ThPo (space group No. 194) by r²SCAN+rVV10 → V/N 33 A^3/atom
HoPd2Tl (space group No. 225) by r²SCAN → V/N 19 A^3/atom
HfNI (space group No. 166) by r²SCAN+D4 → V/N 21 A^3/atom
ordered W0.5Mo0.5Te2 (space group No. 187) by rev-vdW-DF2 → V/N 25 A^3/atom
LuCu2Se2I (space group R3m) by HSE → V/N 24 A^3/atom
Eu2H3Cl (space group No. 164) by r²SCAN → V/N 16 A^3/atom
LiScZrAl3 (space group No. 166) by r²SCAN → V/N 18 A^3/atom
Rh5GaSn2 (space group No. 140), spin polarization neglected by r²SCAN → V/N 16 A^3/atom
PbNb2CCl2 (space group No. 164) by r²SCAN+rVV10 → V/N 20 A^3/atom
rhombohedral BaBiO3 (space group R-3) by r²SCAN → V/N 17 A^3/atom; vs expt.: volume = 16.58 Å³/atom (diffraction)
NbBeB (space group No. 109) by r²SCAN → V/N 10 A^3/atom
NaAsTe2 (space group No. 15) by r²SCAN → V/N 32 A^3/atom
GaAlGeO5 (space group C2/c) by HSE → V/N 11 A^3/atom
Sc2Zn5 (space group No. 127) by r²SCAN+rVV10 → V/N 18 A^3/atom
LiNbO3-type MgSnO3 by r²SCAN → V/N 11 A^3/atom
CsNaSe (space group No. 194) by r²SCAN → V/N 36 A^3/atom; vs expt.: CsNaSe (P4/nmm): volume = 33.56 Å³/atom (diffraction)
KNbOBr4 (space group No. 5) by r²SCAN+rVV10 → V/N 27 A^3/atom
CrSCl (space group No. 216) by r²SCAN+rVV10 → V/N 20 A^3/atom
Zn3WN4 (space group P63mc) by r²SCAN → V/N 12 A^3/atom
HfMoSi (space group No. 216) by GGA-PBE → V/N 19 A^3/atom
GaSnSbO6 (space group No. 149) by HSE → V/N 11 A^3/atom
NiCoF6 (space group No. 148) by r²SCAN+U → V/N 11 A^3/atom
Ac4AsSe3 (space group Pm-3m) by GGA-PBEsol → V/N 31 A^3/atom
ordered LiI0.5Br0.5 (space group No. 166) by r²SCAN+D4 → V/N 24 A^3/atom